First-principles data

rhombohedral SbFeO3 (R3c) was studied in B3LYP, where its calculated largest E_g near the Fermi energy equals 3.193 eV, its calculated ε(lowest unoccupied) − ε(highest occupied) equals 3.193 eV and its max. atomic spin moment m_s equals 4.026 μ_B. Within r2SCAN, a neutral I vacancy in LiIO3 (P3) (30-atom cell) is found to have a calculated largest E_g near the Fermi energy of 1.891 eV and a calculated ε(lowest unoccupied) − ε(highest occupied) of 0.000 eV. Measurements on undoped LiIO3 (P63) find a band gap of 4.0 eV (298 K). A neutral Se monovacancy (V_Se) in monoclinic SnSSe (P21/m) (24-atom supercell) was studied in PBE+D3, where its calculated largest E_g near the Fermi energy equals 0.404 eV and its calculated ε(lowest unoccupied) − ε(highest occupied) equals 0.404 eV. When SnSSe (alloy, P-3m1) is measured, the band gap is 1.59 eV (nanostructure, diffuse reflectance). Within HSE06, an isolated sheet of WO2 (tungsten dioxide) is found to have a calculated largest E_g near the Fermi energy of 1.982 eV and a calculated ε(lowest unoccupied) − ε(highest occupied) of 1.982 eV. Neutral antisite Al on the As sublattice (Al_As) (site 3 of 4) in rhombohedral Ga5AlAs6 (R3) (48-atom supercell) was studied in HSE06+D3(BJ), where its calculated largest E_g near the Fermi energy equals 0.638 eV, its calculated ε(lowest unoccupied) − ε(highest occupied) equals 0.220 eV and its max. atomic spin moment m_s equals 0.105 μ_B. Substitutional Si on the Al site (Si_Al) (site 3 of 3) in tetragonal GaAl7As8 (P-4m2) (1 in every 14 substituted) was studied in PBE+D3, where its calculated largest E_g near the Fermi energy equals 1.356 eV and its calculated ε(lowest unoccupied) − ε(highest occupied) equals 0.000 eV. Within r2SCAN+D3(BJ), a neutral N monovacancy (V_N) in cubic silicon nitride (28-atom supercell) is found to have a calculated largest E_g near the Fermi energy of 1.268 eV and a calculated ε(lowest unoccupied) − ε(highest occupied) of 0.000 eV. In the lab, undoped Si3N4 (cubic spinel, Fd-3m) shows a band gap of 4.8 eV (powder, soft X-ray absorption and emission spectroscopy). zinc-blende cuprous chloride (F-43m) was studied in GFN1-xTB (tight binding), where its calculated largest E_g near the Fermi energy equals 1.755 eV and its calculated ε(lowest unoccupied) − ε(highest occupied) equals 1.755 eV. Experimentally, it has a band gap of 3.4 eV (4 K).